Simulation summary

DFT-HSE06 gives the (110) surface of ScAlN2 (P4/mmm) (15.0 Å film) a calculated smallest direct gap of 2.274 eV.
DFT-r2SCAN predicts that Ge₄SSeTe₂ (Pm) has a calculated smallest direct gap of 0.243 eV.
DFT-HSE06 gives a (110)-oriented zinc-blende AlAs surface (F-43m) (10.0 Å film) a calculated smallest direct gap of 1.949 eV. In the lab, bulk AlAs (zincblende, F-43m) shows a smallest direct gap of 2.95 eV (300 K).
HSE06@PBE predicts that a two-dimensional (2D) nanosheet of ordered InSe₀.₅S₀.₅ (P3m1) (4 layers) has a calculated smallest direct gap of 1.330 eV.
HSE06@PBE predicts that a two-dimensional (2D) nanosheet of orthorhombic GeS (3 layers) has a calculated smallest direct gap of 1.984 eV. Measurements on bulk GeS (Pnma) find a smallest direct gap of 1.6 eV (single crystal, room-temperature absorption).
DFT-HSE06 gives BiSbSe₃ (R3m) (remark: doubtful: the step to a band edge, which was taken from another method's bands, may not hold here) a calculated smallest direct gap of 0.219 eV.
WC predicts that ferroelectric orthorhombic HfO₂ has a calculated smallest direct gap of 4.477 eV. Experiment gives HfO2 (phase not stated) a smallest direct gap of 5.9 eV.
HSE06@PBE gives a two-dimensional (2D) nanosheet of CdGeI₄ (Pm) (2 layers) a calculated smallest direct gap of 3.091 eV.
PBE+D3(BJ) predicts that the (11-20) surface of Cd2AsCl (P3m1) (6.8 Å film) has a calculated smallest direct gap of 1.037 eV.
DFT-r2SCAN predicts that a (10-10)-oriented wurtzite HgS surface (P6₃mc) (3.7 Å film) has a calculated smallest direct gap of 1.183 eV. Experiment gives bulk HgS (P3221) a band gap of 2.0 eV.
PBE+U predicts that hexagonal ZnSe has a calculated smallest direct gap of 1.823 eV. When ZnSe (P63mc) is measured, the band gap is 2.8 eV (wurtzite).
LDA (VWN) gives a two-dimensional (2D) nanosheet of InTe (P6₃/mmc) (3 layers) a calculated smallest direct gap of 0.699 eV. Measurements on InTe (P63/mmc) find a band gap of 2.1 eV (film, 1 layer, scanning tunnelling spectroscopy).